Calculated properties

When a B4 zinc oxide(10$\bar{1}$0) slab (11.4 Å film) is calculated with HSE06@PBE, the E$_{vac}$ − E$_{VBM}$ is 7.35 eV. In the lab, the (10-10) surface of ZnO (P63mc) shows an ionisation energy of 8 eV ((10-10) face).

When the (010) face of gallium aluminum nitride Ga$_3$AlN$_4$ [Cm, #8] (6.3 Å film) is calculated with HSE06@PBE, the E$_{vac}$ − E$_{VBM}$ is 6.78 eV.

When the (100) face of rubidium sodium lithium oxide RbNaLi$_2$O$_2$ [Pmn2$_1$, #31] (6.9 Å film) is calculated with GGA-PBE, the E$_{vac}$ − E$_{VBM}$ is 2.91 eV.

We ran GGA-PBEsol on the (010) surface of Ta2O5 [Pmmn] (19.7 Å film) and found that its E$_{vac}$ − E$_{VBM}$ is 5.71 eV.

We ran GGA-PBEsol on a freestanding sheet of As$_2$Sb$_2$SeS$_5$ (remark: doubtful) and found that its E$_{vac}$ − E$_{VBM}$ is 5.12 eV.

When the (110) surface of Mg2CdO3 [I4/mmm] (4.4 Å film) is calculated with PBE0@PBE, the E$_{vac}$ − E$_{VBM}$ is 6.09 eV.

When the (100) face of scandium aluminum nitride Sc$_5$AlN$_6$ [C2/m, #12] (6.6 Å film) is calculated with HSE06+D3(BJ), the E$_{vac}$ − E$_{VBM}$ is 3.75 eV.

We ran GGA-PBE on the (11$\bar{2}$0) face of mercury titanium nitride HgTiN$_2$ [P3m1, #156] (3.4 Å film) and found that its E$_{vac}$ − E$_{VBM}$ is 4.43 eV.

When a cesium tin(IV) iodide double perovskite(111) slab (13.3 Å film) is calculated with GGA-PBEsol, the E$_{vac}$ − E$_{VBM}$ is 5.62 eV. As measured, Cs2SnI6 (Fm-3m) has an ionisation energy of 5.94 eV (powder, 300 K, UPS).

We ran r²SCAN on the (010) face of strontium phosphide Sr$_3$P$_4$ [Fdd2, #43] (12.9 Å film) and found that its E$_{vac}$ − E$_{VBM}$ is 3.33 eV.

We ran r2SCAN+D4 on a freestanding sheet of rhombohedral antimony telluride (2 layers) and found that its E$_{vac}$ − E$_{VBM}$ is 4.88 eV.

When the (010) surface of Cd2ZnS2Se [Imm2] (18.2 Å film) is calculated with HSE06@PBE, the E$_{vac}$ − E$_{VBM}$ is 6.38 eV.